DFT results

1. ordered Sn₀.₅Ge₀.₅ (space group No. 69), +4.5% biaxial strain in the (001) plane: WC density of states within about 0.2 eV of the Fermi level 0.548 states/eV per atom, mean Fermi velocity 8.111 10⁵ m/s
2. Ru₃IrCo₃ intermetallic (space group No. 156), -3% uniaxial strain along [0001]: PET-OMat-S (machine-learned potential) volume 12.6 Å³/atom
3. cubic InN: LDA energy relative to the wurtzite structure 10.91 meV/atom, shear modulus (Hill average) 55.34 GPa, Young's modulus (Hill average) 147.2 GPa, Poisson's ratio (Hill average) 0.330, Vickers hardness (empirical estimate) 8.357 GPa, longitudinal speed of sound in a polycrystal 5.583 km/s; vs expt.: InN (P63mc): Vickers hardness 11.2 GPa
4. InVO4 (space group I41/a), +0.75% uniaxial strain along [110]: PBEsol lattice constant c 10.87 Å, density 5.817 g/cm³, mean distance to the nearest neighbour 1.816 Å, shortest distance from V to its first shell of neighbours 1.729 Å, longest distance from V to its first shell of neighbours 1.738 Å, mean transverse strain -0.331 %; vs expt.: unstrained InVO4 (phase not stated): density 4.61 g/cm³ (crystalline phase)
5. HfNbAlC (hafnium niobium aluminum carbide) (space group No. 164): PBE density of states within about 0.4 eV of the Fermi level 0.347 states/eV per atom
6. LiNbO3-type FeTiO₃: vdW-DF-C09 density of states within about 0.2 eV of the Fermi level 0.741 states/eV per atom, largest spin moment on one atom 3.248 μB; vs expt.: FeTiO3 (ilmenite, R-3): ordered moment 4 μB (for Fe)
7. PtPd2NiSi4 (space group Pm): PBE density of states within about 0.2 eV of the Fermi level 0.279 states/eV per atom
8. ordered Hg₀.₅Zn₀.₅S (space group No. 8), +1.6% biaxial strain in the (001) plane, other dimensions held: PBE mean electron mass 0.06 m_e
9. ordered PtGe₀.₅Si₀.₅ (space group No. 26), -4.5% uniaxial strain along [010]: PBE calculated band gap 0.00 eV
10. ordered Hf₀.₇₅Zr₀.₂₅O₂ (space group No. 38), +0.8% uniaxial strain along [100]: PBEsol (remark: doubtful) hole mass (harmonic mean over directions) 1.186 m_e
11. NaAuTe (sodium gold telluride) (space group No. 194): PET-OMat-S (machine-learned potential) (remark: without LO-TO splitting) top optical phonon 134 cm-1
12. TaVRh2 (space group P4/mmm): PET-OMat-S (machine-learned potential) elastic constant C44 114.3 GPa, Poisson's ratio (Hill average) 0.323, longitudinal speed of sound in a polycrystal 5.263 km/s, transverse speed of sound in a polycrystal 2.691 km/s, elastic Debye temperature 365.6 K
13. rock-salt SiC (space group No. 225): r²SCAN+D4 volume 8.1 Å³/atom; vs expt.: SiC (R3m): volume 10.33 Å³/atom (diffraction)
14. WReO₆ (tungsten rhenium oxide) (space group No. 123), at 2.5 GPa: PBE change in volume -1.031 %
15. rutile GeO₂, at 7.5 GPa: GW (G₀W₀@LDA) calculated smallest direct gap 4.150 eV; vs expt.: GeO2 (rutile, P42/mnm) at ambient pressure: optical gap 5.35 eV (direct-allowed transition)
16. SrLaGaO₄ (strontium lanthanum gallium oxide) (space group No. 107): LDA calculated band gap 3.23 eV
17. Ca₃In intermetallic (space group No. 225): r²SCAN volume 32.6 Å³/atom
18. Sb2S3 (space group C2/m), -1.5% uniaxial strain along [100]: SevenNet-0+D3(BJ) (machine-learned potential) energy relative to the unstrained cell 0.707 meV/atom, uniaxial stress, positive in tension -0.665 GPa
19. ordered Hf₀.₂₅Zr₀.₇₅O₂ (space group No. 115): PET-OMat-S (machine-learned potential) volume 11.5 Å³/atom
20. HfZrTiN₃ (hafnium zirconium titanium nitride) (space group No. 156), +0.8% uniaxial strain along [11-20]: PBEsol lattice constant a 3.139 Å, lattice constant c 7.619 Å, density 9.143 g/cm³, mean distance to the nearest neighbour 2.188 Å, shortest distance from N to its first shell of neighbours 2.137 Å, longest distance from N to its first shell of neighbours 2.288 Å
21. BaCrSb₂ (barium chromium antimonide) (space group No. 139), at 6 GPa: PBE net moment 0.00 μB/atom
22. Li₃Bi intermetallic (space group No. 194), -2.4% uniaxial strain along [0001]: PW91 mean electron mass 0.28 m_e
23. TiSi₆C₇ (space group No. 160), -0.75% uniaxial strain along [0001]: PBEsol hole mass (harmonic mean over directions) 0.823 m_e, energy relative to the unstrained cell 0.916 meV/atom, uniaxial stress, positive in tension -3.571 GPa
24. PdHfO₃ (palladium hafnium oxide) (space group No. 148), on the lattice of NiHfO3: PBE mean distance to the nearest neighbour 2.022 Å, mean distance from the Pd site to its 6 nearest neighbours 2.167 Å
25. Pt₃Zn₃Sn₂ intermetallic (space group No. 187), +1.5% biaxial strain in the (0001) plane: PBEsol volume 16.8 Å³/atom
26. Sr₆SiGeO₂ (space group No. 51), +2.4% biaxial strain in the (001) plane: SevenNet-0 (machine-learned potential) energy relative to the unstrained cell 6.330 meV/atom, mean in-plane stress, positive in tension 1.557 GPa
27. Pb₅Sn₂S₅Se₂ (space group No. 160): PBE volume 27.3 Å³/atom
28. ordered NbAs₀.₂₅P₀.₇₅ (space group No. 5), +3% uniaxial strain along [010], other dimensions held: PET-OMAD-S (machine-learned potential) energy relative to the unstrained cell 9.532 meV/atom, uniaxial stress, positive in tension 6.238 GPa
29. YSc₂InN₄ (yttrium scandium indium nitride) (space group No. 160): PBE lattice constant a 3.316 Å, lattice constant c 32.00 Å, density 5.717 g/cm³, mean distance to the nearest neighbour 2.312 Å, shortest distance from N to its first shell of neighbours 2.266 Å, longest distance from N to its first shell of neighbours 2.387 Å
30. Nb₃MoRu₅Co₃ intermetallic (space group No. 25), +1% uniaxial strain along [001]: PBE volume 14.1 Å³/atom
31. ScTaO₄ (scandium tantalum oxide) (space group No. 4), +1% uniaxial strain along [100]: PBE energy relative to the unstrained cell 0.775 meV/atom, uniaxial stress, positive in tension 2.453 GPa
32. Hf₄CN₂ (space group No. 67): PBEsol volume 13.3 Å³/atom